Sr2AlOsO6 [Cmmm]
functional: DFT-r2SCAN
volume: 12 Å³/atom

IrTe2I [P21/c]
functional: r²SCAN+rVV10
volume: 28 Å³/atom

CsCrF<sub>3</sub> [P3<sub>1</sub>21]
functional: r²SCAN+U
volume: 17 Å³/atom

NbCoB2 [Pnma]
functional: DFT-r2SCAN
volume: 10 Å³/atom
experiment: volume 9.72 Å³/atom (diffraction)

In<sub>4</sub>SbAs<sub>3</sub> [Pmm2]
functional: DFT-r2SCAN
volume: 30 Å³/atom

TiOsGe [Ima2]
functional: DFT-r2SCAN
volume: 15 Å³/atom

Ta2H [C2/m]
functional: DFT-r2SCAN
volume: 13 Å³/atom

FeBe<sub>5</sub> [F-43m]
functional: DFT-r2SCAN
volume: 8 Å³/atom

FrKAu<sub>2</sub>Cl<sub>6</sub> [P1]
functional: HSEsol
volume: 31 Å³/atom

Cs2BaEuCl6 [R3]
functional: DFT-PBE
volume: 39 Å³/atom

NbTe2 [P63/mmc]
functional: r²SCAN+rVV10
volume: 27 Å³/atom
experiment: NbTe2 (C2/m): volume 26.20 Å³/atom (diffraction)

PbI<sub>2</sub> [Fd-3m]
functional: r²SCAN+rVV10
volume: 43 Å³/atom
experiment: PbI2 (R-3m): volume 41.84 Å³/atom (diffraction)

IrTe6Cl3 [R-3c]
functional: r²SCAN+rVV10
volume: 29 Å³/atom

CuFe<sub>7</sub>O<sub>12</sub> [C2]
functional: r²SCAN+U
volume: 11 Å³/atom

Cs<sub>4</sub>CdBi<sub>2</sub> [P4<sub>2</sub>/mnm]
functional: r²SCAN+rVV10
volume: 49 Å³/atom

CuZnTi2O6 [Pc]
functional: r²SCAN+U
volume: 10 Å³/atom

CuHg<sub>2</sub>AsSe<sub>4</sub> [Cm]
functional: r²SCAN+rVV10
volume: 26 Å³/atom

MoB<sub>3</sub>P<sub>5</sub> [P6<sub>3</sub>mc], no spin
functional: DFT-r2SCAN
volume: 13 Å³/atom

MnF<sub>3</sub> [C2/m]
functional: r²SCAN+U
volume: 13 Å³/atom
experiment: MnF3 (C2/c): volume 12.55 Å³/atom (diffraction)

Fe<sub>12</sub>CuN<sub>4</sub> [Im-3]
functional: DFT-r2SCAN
volume: 11 Å³/atom

MgV<sub>2</sub>O<sub>6</sub> [C222]
functional: r²SCAN+U
volume: 19 Å³/atom
experiment: MgV2O6 (C2/m): volume 11.28 Å³/atom (diffraction)

CoWN<sub>2</sub> [P6<sub>3</sub>mc]
functional: DFT-r2SCAN
volume: 10 Å³/atom

YFe6Sn4Ge2 [P6/mmm]
functional: DFT-r2SCAN
volume: 16 Å³/atom

LaCo<sub>4</sub>Ni [Cmmm]
functional: DFT-r2SCAN
volume: 15 Å³/atom

FeOCl·2H<sub>2</sub>O [P2<sub>1</sub>]
functional: DFT-PBE
volume: 16 Å³/atom

BaMn<sub>2</sub>OS<sub>2</sub> [P4/mmm]
functional: r²SCAN+rVV10
volume: 19 Å³/atom

RbKPd<sub>2</sub>F<sub>6</sub> [P4/mmm]
functional: DFT-r2SCAN
volume: 16 Å³/atom

U<sub>3</sub>AsN<sub>4</sub> [R-3m]
functional: DFT-r2SCAN
volume: 15 Å³/atom

NaSr2LaTe4 [Cmmm]
functional: DFT-r2SCAN
volume: 37 Å³/atom

MnWI<sub>5</sub> [Cmme]
functional: r²SCAN+U
volume: 44 Å³/atom

Cs<sub>3</sub>Bi<sub>2</sub> [P6<sub>3</sub>mc]
functional: DFT-PBEsol
volume: 48 Å³/atom
experiment: Cs3Bi2 (C2/c): volume 50.91 Å³/atom (293 K, diffraction)

SmPd3Tl5 [No. 38]
functional: DFT-r2SCAN
volume: 23 Å³/atom